First-principles data

Within DFT (r2SCAN), VMn₂GaO₆ (space group R3, No. 146) ((0001) in-plane biaxial strain of -1.6%) is found to have a calculated band gap of 0.00 eV.
Hf2ZrNbO8 (space group C2/m) was studied in DFT-PBEsol, where its calculated band gap equals 0.00 eV.
Within mBEEF, PtZnPb₂O₆ (space group R3, No. 146) (R3 chemical order, 68% hetero-pairs) is found to have a calculated band gap of 0.00 eV.
Within HSE12s, MoNbV₂C₃ (space group R3m, No. 160) is found to have a calculated band gap of 0.00 eV.
B1 AlN (uniaxial strain ∥ [110]: -2%) was studied in hybrid DFT (HSE06), where its calculated band gap equals 6.07 eV. Measurements on unstrained AlN (phase not stated) find a band gap of 6.2 eV (extrapolated to 0 K, Varshni fit).
YbYO₄ (space group Cm, No. 8) was studied in hybrid DFT (HSE06) (remark: 4f levels left out), where its calculated band gap equals 5.92 eV.
Within mBEEF, Ag₂SrO₂ (space group P3̄m1, No. 164) is found to have a calculated band gap of 0.00 eV.
VMo3Se7Te (space group P3m1) was studied in HSE06+D3(BJ), where its calculated band gap equals 0.00 eV.
Within hybrid DFT (HSE06), BaEr₂NiO₅ (space group Immm, No. 71) (remark: doubtful) is found to have a calculated band gap of 2.57 eV.
Within DFT-PBEsol, Au₃CuIn₂ (space group P3m1, No. 156) is found to have a calculated band gap of 0.00 eV.
Within hybrid DFT (HSE06), PbCaFeN₂ (space group C2/m, No. 12) is found to have a calculated band gap of 0.00 eV.
SrCaPd₈Sn₄ (space group I422, No. 97) was studied in hybrid DFT (HSE06), where its calculated band gap equals 0.00 eV.
MnFeCo₄Ga₂ (space group R3m, No. 160) (R3m chemical order, 50% hetero-pairs) was studied in r2SCAN+rVV10, where its calculated band gap equals 0.00 eV.
Rh₂Li₃ (space group R3̄m, No. 166) (under 4 GPa pressure) was studied in DFT (r2SCAN), where its calculated band gap equals 0.00 eV.
Co₂O (space group Pnnm, No. 58) was studied in hybrid DFT (HSE06), where its calculated band gap equals 0.00 eV.
W4Mo3 (space group I4/mmm) (-1% uniaxial strain along [110]) was studied in PBEsol+DMFT, where its calculated band gap equals 0.00 eV.
Ni₂Ag₂Cu₃Al₃ (space group Cm, No. 8) (under 3 GPa pressure) was studied in DFT-PBEsol, where its calculated band gap equals 0.00 eV.
SnS₂ (space group P2₁/c, No. 14) was studied in TM, where its calculated band gap equals 2.20 eV. Experiment gives SnS2 (hexagonal, P-3m1) a band gap of 2.3 eV.
Ge₇Si (space group Cm, No. 8) was studied in HSE06@PBE, where its calculated band gap equals 0.82 eV.
MgSn2Sb2 (space group Cmc21) was studied in DFT (r2SCAN), where its calculated band gap equals 0.00 eV.
Within PBEsol+DMFT, Sr₂LaRuO₆ (space group P1̄, No. 2) is found to have a calculated band gap of 1.44 eV.
Hf₃Ru₄Zn (space group R3̄m, No. 166) was studied in WC, where its calculated band gap equals 0.00 eV.
Within HSE06@PBE, Ga₄Al₂P₃As₃ (space group Pm, No. 6) (uniaxial ε_[100] = +3.6%, ε⊥ = 0) is found to have a calculated band gap of 1.66 eV.
Ni₃Sb₂ (space group Ibam, No. 72) ((001) in-plane biaxial strain of +2%) was studied in DFT-PBEsol, where its calculated band gap equals 0.00 eV.
Within PBEsol+D3(BJ), SnTeS₄ (space group P2/m, No. 10) is found to have a calculated band gap of 0.66 eV.
Within WC, GeSc₂S₂Te₂ (space group Imm2, No. 44) is found to have a calculated band gap of 0.00 eV.
Within hybrid DFT (HSE06), In3PtAu2 (space group P4/mmm) (on the lattice of Mg3PtAu2) is found to have a calculated band gap of 0.00 eV.
AgAlO₂ (space group Pna2₁, No. 33) was studied in hybrid DFT (HSE06), where its calculated band gap equals 2.38 eV. Experimentally, it has a band gap of 2.95 eV (powder).
In₅GaAs₂Sb₄ (space group Cm, No. 8) ((010) in-plane biaxial strain of +1%) was studied in sX-LDA, where its calculated band gap equals 0.00 eV.
Cs₂NaLi₂Br₅ (space group P1, No. 1) (uniaxial strain ∥ [100]: -1.5%) was studied in hybrid DFT (HSE06), where its calculated band gap equals 5.47 eV.
Within HSE06@PBE, Ga₅AlP₂As₄ (space group Pmm2, No. 25) (applied [010]–[001] shear of +1.8%) is found to have a calculated band gap of 1.84 eV.
Within DFT (r2SCAN), hexagonal La₂O₂S is found to have a calculated band gap of 3.39 eV.